With PBEsol, we obtain for the (010) ordered Si0.5Ge0.5 surface in Imm2 (6.5 Å layer with hydrogen surface passivation) an E_vac − E_CBM of 3.9 eV.
With PBEsol, we obtain for the (001) surface of GeSiO4 in P21 (21.1 Å film) an E_vac − E_VBM of 8.1 eV.
Calculations on NbTe4 in P4/mcc with r2SCAN yield a Γ-point frequency of the computational cell's topmost phonon branch of 219.6 cm⁻¹.
Calculations on a two-dimensional crystal of Bi2OS2 in P4/nmm (1L nanosheet) with HSE06@PBE yield an E_vac − E_VBM of 5.2 eV.
With r2SCAN, we obtain for a two-dimensional crystal of CdGeBr6 a CBM effective mass of 2.56 m₀.
With PBEsol, we obtain for CaZrCo4Si4 in C2/m a cell volume per atom of 14 Å^3/atom.
With HSE06@PBE, we obtain for GaAl2PSb2 in P3m1 a calculated band gap of 0.7 eV.
Calculations on a neutral Ga vacancy defect (Vac_Ga) (site 2 of 3) in ordered Ga0.75Al0.25As in P3m1 (periodic cell with 32 atoms) with PBE yield an average outward movement of the atoms coordinating the defect site of -0.177 Å and a maximum host-atom displacement of 0.190 Å.
With r²SCAN+D3(BJ), we obtain for a two-dimensional crystal of MoSSe in P3m1 (5-layer-thick film) a cleavage energy E_cl of 0.5 J/m2.
Calculations on orthorhombic tridymite (SiO2) in C2221 with PBE yield a cell volume per atom of 16 Å^3/atom. When it is measured, the volume is 15.08 Å³/atom (diffraction).
With LDA, we obtain for Sn incorporated on the Ga sublattice (Sn_Ga) in calcite-type GaBO3 in R-3c (1 in every 8 substituted) (remark: doubtful: the moment doesn't fit the electron count, so bands are partly filled on this k-mesh) a net spin magnetization integrated over the cell of 0.886 μB and a largest on-site spin moment of 0.312 μB.
With PBEsol, we obtain for the (100) B27 TiSi surface (12.9 Å thick layer) an average DOS within approximately ±0.2 eV of the Fermi level of 0.530 states/eV per atom.
Calculations on Ga3FeO6 in R3 with SCAN (remark: doubtful: it includes the strain energy of another functional's geometry) yield an enthalpy of formation of -2.0 eV/atom.
Calculations on the neutral As self-interstitial (As_i) in WZ AlAs (supercell size: 36 atoms, chemical potential limit: Al-rich) with PBEsol (remark: doubtful: it includes the strain energy of another functional's geometry) yield a defect formation energy of 3.3 eV.
Calculations on neutral antisite W on the Te sublattice (W_Te) (site 1 of 3) in WMoSeTe3 in P3m1 (24-atom supercell, referenced to the pure elements) with PBEsol (remark: doubtful: it includes the strain energy of another functional's geometry) yield a defect formation energy of 4.7 eV.
Calculations on a neutral Se interstitial in ZnSe in P6422 (24-atom cell) with r²SCAN0 yield a calculated max. energy gap near E_F of 1.720 eV and a calculated highest occupied to lowest unoccupied eigenvalue gap of 1.720 eV. Experiment gives undoped ZnSe (F-43m) a band gap of 2.7 eV (bulk).